First-principles data

According to r²SCAN+D4, cubic Gd2O3 has a calculated band gap of 3.91 eV. Measurements on it find a band gap of 5.3 eV (approximate).
At the B3LYP level, A15 V3Sn shows a lattice constant a of 5.127 angstrom. As measured, V3Sn (Pm-3n) has a = 4.94 Å (powder).